Calculated properties

Cu1 Zr1 in Cm by DFT-PBE => lattice constant a 6.537 Å, lattice constant b 8.280 Å, lattice constant c 5.367 Å, density 7.302 g/cm³, mean distance to the nearest neighbour 2.651 Å, β of the conventional cell 104.2 ° [lab value: Cu1 Zr1 (amorphous, metallic glass): density 7.33 g/cm³]
Hf1 O5 W1 in Pm, (100) in-plane biaxial strain of +3% by MACE-MPA-0 (machine-learned potential) => energy relative to the unstrained cell 27.57 meV/atom, mean in-plane stress, positive in tension 10.39 GPa
O4 Si1 Ti1 in P-3m1, same cell size and shape as HfSiO4 by DFT-r2SCAN => mean distance to the nearest neighbour 1.740 Å, mean distance from the Ti site to its 4 nearest neighbours 1.849 Å
Co1 Ge1 Pt1 Si1 in P2_1, under uniaxial strain of -1.2% in the [100] direction by DFT-PBE => density of states within about 0.2 eV of the Fermi level 0.526 states/eV per atom, energy relative to the unstrained cell 0.599 meV/atom, uniaxial stress, positive in tension -1.183 GPa
Ge1 I2 La1 Y1, 2D slab by DFT-PBEsol (remark: doubtful) => electron affinity 4.40 eV
rutile TiO2 in P42/mnm, -1% uniaxial strain along [100] by GFN1-xTB (tight binding) => volume 9.2 Å³/atom [lab value: unstrained TiO2 (P42/mnm): volume 10.41 Å³/atom (diffraction)]
Br1 Sb1 Zn2 in P3m1 by PBE+D3(BJ) => density 4.799 g/cm³, mean distance to the nearest neighbour 2.604 Å, lattice constant a 4.399 Å, lattice constant c 6.864 Å, mean distance from the Sb site to its 4 nearest neighbours 2.555 Å
Ga1 O6 Y3 in Cmc2_1 by PBE0@PBE => calculated band gap 6.26 eV [lab value: band gap 5.49 eV (powder, UV-visible absorption)]
Cu1 Mn1 Sb1 in I-4m2, (100) in-plane biaxial strain of +1% by DFT-PBE => largest spin moment on one atom 3.934 μB, energy relative to the unstrained cell 1.548 meV/atom, mean in-plane stress, positive in tension 1.291 GPa [lab value: unstrained Cu1 Mn1 Sb1 (F-43m): ordered moment 3.8 μB (single crystal, for Mn, single-crystal neutron diffraction at low temperature)]
gamma-CuBr in F-43m, uniaxial [110] strain of +1.6%, laterally clamped by TASK => calculated band gap 1.67 eV [lab value: unstrained CuBr (F-43m): band gap 3.07 eV (1.6 K)]
CdZn3Se3Te in Cm, -2.4% uniaxial strain along [010] by DFT-PBE => uniaxial stress, positive in tension -1.483 GPa
Cu3 In1 O2 in R-3m, (0001) in-plane biaxial strain of -0.8% by PET-OMAD-S (machine-learned potential) => volume 15.2 Å³/atom
ordered W0.75Mo0.25S2 in P-6m2, (0001) in-plane biaxial strain of +2.4% by DFT-PBE => hole mass (harmonic mean over directions) 0.585 m_e
alpha-GeSe in Pnma by rev-vdW-DF2 => formation energy -0.26 eV/atom [lab value: formation enthalpy -50.3 kJ/mol (298.15 K, fluorine combustion calorimetry)]
rock-salt SiC in Fm-3m by MACE-MPA-0 (machine-learned potential) => energy relative to the P3m1 structure 765.1 meV/atom
GdIn in Pm-3m by DFT-r2SCAN => mean Fermi velocity 5.279 10⁵ m/s, largest spin moment on one atom 6.937 μB
Ga2AlAs3 in P3m1 by PET-MAD-S 1.6 (machine-learned potential) => volume 22.9 Å³/atom
ordered Cd0.5Zn0.5Te in P3m1, (0001) biaxial strain, ε_∥ = +1%, ε_⊥ = 0 by r2SCAN0 => calculated smallest direct gap 2.438 eV
Ba3ZrTi2O9 in Cmmm, -1.6% uniaxial strain along [100] by PET-OMAD-S (machine-learned potential) => volume 13.1 Å³/atom
Cd5S3Se2 in R3m, -1% biaxial strain in the (11-20) plane by DFT-PBEsol => calculated band gap 0.63 eV
ordered In0.5Ga0.5S in P-6m2, (0001) biaxial strain, ε_∥ = +4.5%, ε_⊥ = 0 by r2SCAN+rVV10 => lowest optical phonon at the zone centre (negative if imaginary) 19.56 cm⁻¹
ordered WSe1.5Te0.5, 2D slab, +2.25% in-plane uniaxial strain perpendicular to the shortest lattice vector, other dimensions fixed by DFT-PBE => mean distance to the nearest neighbour 2.587 Å, height between the outermost atoms 3.542 Å, shortest distance from W to its first shell of neighbours 2.554 Å, longest distance from W to its first shell of neighbours 2.748 Å
Al2 O6 Sn1 Zn1 in P-3m1 by SevenNet-l3i5+D3(BJ) (machine-learned potential) => bulk modulus 106 GPa
ordered Sn0.2Ge0.8Se0.2Te0.8 in Cm, (100) in-plane biaxial strain of -1% by SCAN => hole mass (harmonic mean over directions) 0.182 m_e